{"formula": "TiSn2S6", "sg": "P-3m1", "case": "at 3 GPa", "xc": "rev-vdW-DF2", "lattice constant a [Å]": 3.559, "lattice constant c [Å]": 16.55, "density [g/cm³]": 4.368, "mean distance to the nearest neighbour [Å]": 2.519, "mean distance from the Ti site to its 6 nearest neighbours [Å]": 2.453}
{"formula": "IPSb₂", "sg": "R3̄m, rhombohedral", "case": "pressurized to 4.5 GPa", "xc": "DFT-PBE", "lattice constant a [Å]": 3.700, "lattice constant c [Å]": 25.59, "density [g/cm³]": 6.590, "mean distance to the nearest neighbour [Å]": 2.893, "mean distance from the Sb site to its 3 nearest neighbours [Å]": 2.755}
{"formula": "orthorhombic NiGe", "sg": "Pnma", "xc": "DFT-PBEsol", "lattice constant a [Å]": 5.321, "lattice constant b [Å]": 3.442, "lattice constant c [Å]": 5.735, "density [g/cm³]": 8.304, "mean distance to the nearest neighbour [Å]": 2.324, "lab value": "a = 5.4, b = 3.45, c = 5.85 Å (powder, X-ray diffraction, on the paper's own axes)"}
{"formula": "Bi2Te3", "case": "sheet", "xc": "DFT-PBE", "lattice constant a [Å]": 4.429, "mean distance to the nearest neighbour [Å]": 3.124, "height between the outermost atoms [Å]": 7.572}
{"formula": "Nb₆PdPt", "sg": "P4/mmm, tetragonal", "case": "+1% biaxial strain parallel to (110)", "xc": "DFT-PBE", "lattice constant a [Å]": 4.493, "lattice constant c [Å]": 6.921, "density [g/cm³]": 10.21, "mean distance to the nearest neighbour [Å]": 2.835, "shortest distance from Nb to its first shell of neighbours [Å]": 2.834, "longest distance from Nb to its first shell of neighbours [Å]": 3.465}
{"formula": "corundum vanadium sesquioxide", "sg": "R3̄c, rhombohedral", "case": "-0.75% biaxial strain parallel to (0001)", "xc": "DFT-PBEsol", "lattice constant a [Å]": 4.745, "lattice constant c [Å]": 14.35, "density [g/cm³]": 5.339, "mean distance to the nearest neighbour [Å]": 1.945, "shortest distance from O to its first shell of neighbours [Å]": 1.945, "longest distance from O to its first shell of neighbours [Å]": 2.011, "lab value": "unstrained V2O3 (corundum, R-3c): a = 4.952, c = 14.005 Å (298 K), density 4.87 g/cm³ (given as specific gravity)"}
{"formula": "As₂AuGd", "sg": "Cmce, orthorhombic", "xc": "PBE+U", "lattice constant a [Å]": 5.741, "lattice constant b [Å]": 5.768, "lattice constant c [Å]": 20.43}
{"formula": "MoNbO₈V₂", "sg": "Pmmm, orthorhombic", "xc": "DFT-PBE", "lattice constant a [Å]": 2.922, "lattice constant b [Å]": 6.670, "lattice constant c [Å]": 6.756, "density [g/cm³]": 5.280, "mean distance to the nearest neighbour [Å]": 1.977, "shortest distance from Nb to its first shell of neighbours [Å]": 1.978}
{"formula": "tetraindium triselenide", "sg": "Pnnm, orthorhombic", "xc": "DFT-PBEsol", "lattice constant a [Å]": 12.28, "lattice constant b [Å]": 14.86, "lattice constant c [Å]": 4.146, "density [g/cm³]": 6.112, "mean distance to the nearest neighbour [Å]": 2.720, "shortest distance from Se to its first shell of neighbours [Å]": 2.643, "lab value": "a = 15.297, b = 12.308, c = 4.081 Å (orthorhombic layered, X-ray diffraction, on the paper's own axes)"}
{"formula": "Ga2AlBN4", "sg": "Pm", "case": "-1% biaxial strain in the (001) plane", "xc": "DFT-PBEsol", "lattice constant a [Å]": 4.229, "lattice constant b [Å]": 2.961, "lattice constant c [Å]": 6.055, "density [g/cm³]": 5.109, "mean distance to the nearest neighbour [Å]": 1.741, "shortest distance from N to its first shell of neighbours [Å]": 1.570}
{"formula": "alpha-lithium gallate", "case": "uniaxial strain ε = -1.5% along [0001]", "xc": "DFT-PBEsol", "lattice constant a [Å]": 2.921, "lattice constant c [Å]": 14.21, "density [g/cm³]": 5.154, "mean distance to the nearest neighbour [Å]": 2.032, "shortest distance from Ga to its first shell of neighbours [Å]": 2.002, "longest distance from Ga to its first shell of neighbours [Å]": 2.002, "lab value": "unstrained LiGaO2 (orthorhombic, Pna21): density 4.17 g/cm³ (single crystal); unstrained LiGaO2 (α, trigonal, R-3m): a = 2.911, c = 14.47 Å"}
{"formula": "NbP₂Ta", "sg": "Imm2, orthorhombic", "case": "uniaxial strain ε = -0.5% along [010]", "xc": "DFT-PBEsol", "lattice constant a [Å]": 3.312, "lattice constant b [Å]": 3.304, "lattice constant c [Å]": 11.31, "density [g/cm³]": 9.008, "mean distance to the nearest neighbour [Å]": 2.512, "shortest distance from P to its first shell of neighbours [Å]": 2.512}
{"formula": "La2NiZnSb4", "sg": "P-4m2", "case": "at 8 GPa", "xc": "DFT-PBEsol", "lattice constant a [Å]": 4.225, "lattice constant c [Å]": 9.855, "density [g/cm³]": 8.390, "mean distance to the nearest neighbour [Å]": 2.834, "shortest distance from Sb to its first shell of neighbours [Å]": 2.611, "longest distance from Sb to its first shell of neighbours [Å]": 3.251}
{"formula": "Mg2Cu", "sg": "P6222", "xc": "DFT-PBEsol", "lattice constant a [Å]": 5.218, "lattice constant c [Å]": 13.46, "density [g/cm³]": 3.520, "mean distance to the nearest neighbour [Å]": 2.673}
{"formula": "AuITe₂", "sg": "Pmma, orthorhombic", "case": "+1.5% biaxial strain parallel to (010)", "xc": "DFT-r2SCAN", "lattice constant a [Å]": 13.18, "lattice constant b [Å]": 4.061, "lattice constant c [Å]": 4.877, "density [g/cm³]": 7.365, "mean distance to the nearest neighbour [Å]": 2.902, "shortest distance from Au to its first shell of neighbours [Å]": 2.712, "lab value": "AuITe2 (Pmma): a = 12.579, b = 4.056, c = 4.741 Å (diffraction, on the paper's own axes)"}
{"formula": "HfZrTiN3", "sg": "P3m1", "case": "-2.4% biaxial strain in the (0001) plane", "xc": "DFT-r2SCAN", "lattice constant a [Å]": 3.082, "lattice constant c [Å]": 7.847, "density [g/cm³]": 9.251, "mean distance to the nearest neighbour [Å]": 2.181, "shortest distance from N to its first shell of neighbours [Å]": 2.124, "longest distance from N to its first shell of neighbours [Å]": 2.287}
{"formula": "HfN₇Nb₄Ta₂", "sg": "Cm, monoclinic", "case": "-0.5% biaxial strain parallel to (001)", "xc": "DFT-PBE", "lattice constant a [Å]": 10.31, "lattice constant b [Å]": 3.088, "lattice constant c [Å]": 9.625, "density [g/cm³]": 10.99, "mean distance to the nearest neighbour [Å]": 2.181, "shortest distance from Ta to its first shell of neighbours [Å]": 2.119}
{"formula": "HfSSe", "sg": "P3m1", "case": "-4.5% uniaxial strain along [0001]", "xc": "PBE+D3(BJ)", "lattice constant a [Å]": 3.671, "lattice constant c [Å]": 5.658, "density [g/cm³]": 7.282, "mean distance to the nearest neighbour [Å]": 2.574, "shortest distance from Hf to its first shell of neighbours [Å]": 2.530, "longest distance from Hf to its first shell of neighbours [Å]": 2.662}
{"formula": "CdZnTe2", "sg": "P3m1", "case": "+1.6% biaxial strain in the (0001) plane", "xc": "DFT-PBEsol", "lattice constant a [Å]": 4.480, "lattice constant c [Å]": 14.47, "density [g/cm³]": 5.720, "mean distance to the nearest neighbour [Å]": 2.699, "shortest distance from Zn to its first shell of neighbours [Å]": 2.633, "longest distance from Zn to its first shell of neighbours [Å]": 2.702}
{"formula": "W2MoS6O3", "sg": "Cmmm", "xc": "DFT-PBEsol", "lattice constant a [Å]": 9.110, "lattice constant b [Å]": 15.79, "lattice constant c [Å]": 3.771, "density [g/cm³]": 4.310, "mean distance to the nearest neighbour [Å]": 2.113}
{"formula": "GaIn₂Sb₃", "sg": "Imm2, orthorhombic", "xc": "DFT-r2SCAN", "lattice constant a [Å]": 4.535, "lattice constant b [Å]": 13.60, "lattice constant c [Å]": 6.419, "density [g/cm³]": 5.574, "mean distance to the nearest neighbour [Å]": 2.720}
{"formula": "AsIn₂P", "sg": "P4̄m2, tetragonal", "case": "+0.8% biaxial strain parallel to (110)", "xc": "DFT-PBEsol", "lattice constant a [Å]": 4.224, "lattice constant c [Å]": 6.010, "density [g/cm³]": 5.196, "mean distance to the nearest neighbour [Å]": 2.578, "shortest distance from As to its first shell of neighbours [Å]": 2.621, "longest distance from As to its first shell of neighbours [Å]": 2.621}
{"formula": "O₁₀SbTa₂V", "sg": "Pm, monoclinic", "case": "pressurized to 5 GPa", "xc": "DFT (LDA)", "lattice constant a [Å]": 6.063, "lattice constant b [Å]": 3.676, "lattice constant c [Å]": 7.066, "density [g/cm³]": 7.346, "mean distance to the nearest neighbour [Å]": 1.877, "shortest distance from O to its first shell of neighbours [Å]": 1.765}
{"formula": "WZ indium phosphide", "case": "+1% biaxial strain parallel to (0001)", "xc": "DFT-PBEsol", "lattice constant a [Å]": 4.184, "lattice constant c [Å]": 6.762, "density [g/cm³]": 4.724, "mean distance to the nearest neighbour [Å]": 2.551, "shortest distance from In to its first shell of neighbours [Å]": 2.551, "longest distance from In to its first shell of neighbours [Å]": 2.554, "lab value": "InP (P63mc): a = 4.142, c = 6.801 Å (nanostructure, X-ray diffraction); unstrained InP (cubic, F-43m): density 4.81 g/cm³ (300 K)"}
{"formula": "MoO₆W", "sg": "P2₁/m, monoclinic", "case": "+0.75% biaxial strain parallel to (001)", "xc": "rev-vdW-DF2", "lattice constant a [Å]": 3.869, "lattice constant b [Å]": 3.766, "lattice constant c [Å]": 14.04, "density [g/cm³]": 6.098, "mean distance to the nearest neighbour [Å]": 1.789, "shortest distance from O to its first shell of neighbours [Å]": 1.684}
{"formula": "AgF₆Fe₂", "sg": "P4₂nm, tetragonal", "xc": "PBE+U", "lattice constant a [Å]": 5.045, "lattice constant c [Å]": 9.874}
{"formula": "CdZnSe2", "sg": "P-4m2", "xc": "DFT-PBEsol", "lattice constant a [Å]": 4.120, "lattice constant c [Å]": 5.913, "density [g/cm³]": 5.554, "mean distance to the nearest neighbour [Å]": 2.498, "shortest distance from Cd to another atom [Å]": 2.618}
{"formula": "CaHf₂O₆Sr", "sg": "P4/mmm, tetragonal", "xc": "DFT-PBEsol", "lattice constant a [Å]": 5.769, "lattice constant c [Å]": 4.079, "density [g/cm³]": 7.104, "mean distance to the nearest neighbour [Å]": 2.208}
{"formula": "PbSi3Ge4", "sg": "Amm2", "xc": "DFT-PBE", "lattice constant a [Å]": 4.063, "lattice constant b [Å]": 8.236, "lattice constant c [Å]": 11.67, "density [g/cm³]": 4.949, "mean distance to the nearest neighbour [Å]": 2.462, "shortest distance from Si to its first shell of neighbours [Å]": 2.395}
{"formula": "ReS₂Te₂V", "sg": "P6̄m2, hexagonal", "case": "-0.75% biaxial strain parallel to (0001)", "xc": "PBE+D3(BJ)", "lattice constant a [Å]": 3.232, "lattice constant c [Å]": 12.28, "density [g/cm³]": 8.314, "mean distance to the nearest neighbour [Å]": 2.530, "shortest distance from Te to its first shell of neighbours [Å]": 2.702, "longest distance from Te to its first shell of neighbours [Å]": 2.702}
{"formula": "NbS₄Se₄W₃", "sg": "Pm, monoclinic", "xc": "PBE+D3(BJ)", "lattice constant a [Å]": 5.637, "lattice constant b [Å]": 3.253, "lattice constant c [Å]": 12.34, "density [g/cm³]": 7.990, "mean distance to the nearest neighbour [Å]": 2.454, "β of the conventional cell [°]": 90.03}
{"formula": "CuO₂Sn", "case": "sheet", "xc": "DFT-PBEsol", "lattice constant a [Å]": 3.781, "mean distance to the nearest neighbour [Å]": 1.999, "height between the outermost atoms [Å]": 1.528, "shortest distance from Cu to its first shell of neighbours [Å]": 1.920, "longest distance from Cu to its first shell of neighbours [Å]": 1.920}